Simulation summary

With r2SCAN, we obtain for KTa12N16 [P-3m1, No. 164] a ΔH_f of -0.9 eV atom⁻¹. Calculations on Th2SnO5 [P-3m1] with r2SCAN yield a magnetic moment per atom of 0.0 Bohr magnetons per atom. With an estimate of Ce³⁺'s light (PBEsol ΔSCF and a learned potential's force constants), we obtain for NaCaPO4 (sodium calcium phosphate) [Pnma, No. 62] a predicted Stokes shift ΔS of the Ce³⁺ activator of 0.25 eV and an estimated spectral width of each of the two luminescence bands of trivalent cerium at 300 K of 207 meV. With r2SCAN, we obtain for Ti4TcO10 [I41/a, No. 88] a crystallographic density D_x of 4.29 g/cm^3, an energy relative to the most stable decomposition products of 38 meV/atom and an E_coh of 6.52 eV atom⁻¹. With HSE06, we obtain for Sc3In3Se4S2 [Cmcm, No. 63] a theoretical band-gap energy of 1.0 eV. Calculations on Si3SbAs2 [C2/m, No. 12] with the study of doping limits (r2SCAN+rVV10, against HSE06's band edges) yield a p-type doping limit above the VBM of 0.02 eV and a depth of the n-type pinning level below the bottom of the conduction band of 0.07 eV. Calculations on the (211) surface of SrMnO3 [Pm-3m] with r2SCAN yield a surface energy per unit area of 1.4 J/m². Calculations on Ag at an interstitial site in In2(CN2)3 [P312, No. 149] with r2SCAN yield a V(host + one Ag atom) − V(host) of 7.9 Å^3 and a Δμ_tot of the cell upon incorporation of a single Ag atom of 0.00 Bohr magnetons.